{"formula": "GaBiN2", "sg": "R-3m", "xc": "optB86b-vdW", "calculated band gap [eV]": 0.00}
{"formula": "InY5N6", "sg": "C2/m", "case": "on the lattice of Sc5InN6", "xc": "DFT (LDA)", "calculated band gap [eV]": 0.36}
{"formula": "MoHfAs2O2", "sg": "C2/m", "xc": "DFT (PBEsol)", "calculated band gap [eV]": 0.00}
{"formula": "germanium(IV) selenide (GeSe2)", "sg": "Ibam", "case": "on the lattice of SiSe2", "xc": "r2SCAN+D3(BJ)", "calculated band gap [eV]": 1.05, "measured": "unstrained GeSe2 (amorphous): optical gap = 2.1 eV (298 K)"}
{"formula": "Ni9PtFeMn", "sg": "P3m1", "xc": "DFT (PBEsol)", "calculated band gap [eV]": 0.00}
{"formula": "La7Rh3", "sg": "P63mc", "case": "on the lattice of La7Ni3", "xc": "HSE03", "calculated band gap [eV]": 0.00, "measured": "unstrained La7Rh3 (D10_2, P63mc): band gap = 0 eV (a metal, no gap)"}
{"formula": "ordered W0.5Mo0.5SSe", "sg": "Cm", "case": "+1.6% uniaxial strain along [010]", "xc": "GW (G0W0@PBE)", "calculated band gap [eV]": 1.15, "measured": "W0.5Mo0.5SSe (alloy, P63/mmc): optical gap = 1.74 eV (nanostructure, UV-Vis absorbance)"}
{"formula": "AlGaInP3", "sg": "Cm", "case": "+1.6% biaxial strain in the (100) plane, other dimensions held", "xc": "r2SCAN+D3(BJ)", "calculated band gap [eV]": 1.92}
{"formula": "BaSrTi2O6", "sg": "Fm-3m", "case": "+1.5% biaxial strain in the (001) plane", "xc": "hybrid DFT (HSE06)", "calculated band gap [eV]": 3.10, "measured": "Ba0.5Sr0.5TiO3 (alloy, Pm-3m): optical gap = 3.05 eV (film, spin-coated at 5500 rpm on Si(100), annealed 850 C, reflectance Tauc plot)"}
{"formula": "ordered In0.5GaAl0.5O3", "sg": "Cm", "case": "at 9 GPa", "xc": "PW91", "calculated band gap [eV]": 2.40}
{"formula": "ordered Cd0.5Zn0.5Te", "sg": "Pmn21", "case": "+2% biaxial strain in the (001) plane, other dimensions held", "xc": "DFT (PBEsol)", "calculated band gap [eV]": 0.64}
{"formula": "Sn2SSe", "sg": "Pmm2", "case": "-1% biaxial strain in the (001) plane", "xc": "PBE+rVV10L", "calculated band gap [eV]": 0.00}
{"formula": "GeC5", "sg": "P3m1", "case": "-1.2% biaxial strain in the (0001) plane", "xc": "GFN1-xTB (tight binding)", "calculated band gap [eV]": 1.27}
{"formula": "SbSBr", "sg": "Pnma", "case": "-1.2% biaxial strain in the (100) plane", "xc": "PBE0@PBE", "calculated band gap [eV]": 2.95, "measured": "unstrained SbSBr (Pnma): band gap = 2.22 eV"}
{"formula": "Ir2B3", "sg": "C2/m", "case": "+0.75% uniaxial strain along [001]", "xc": "DFT (PBE)", "calculated band gap [eV]": 0.00}
{"formula": "tetrataenite (FeNi)", "xc": "PBE+rVV10L", "calculated band gap [eV]": 0.00}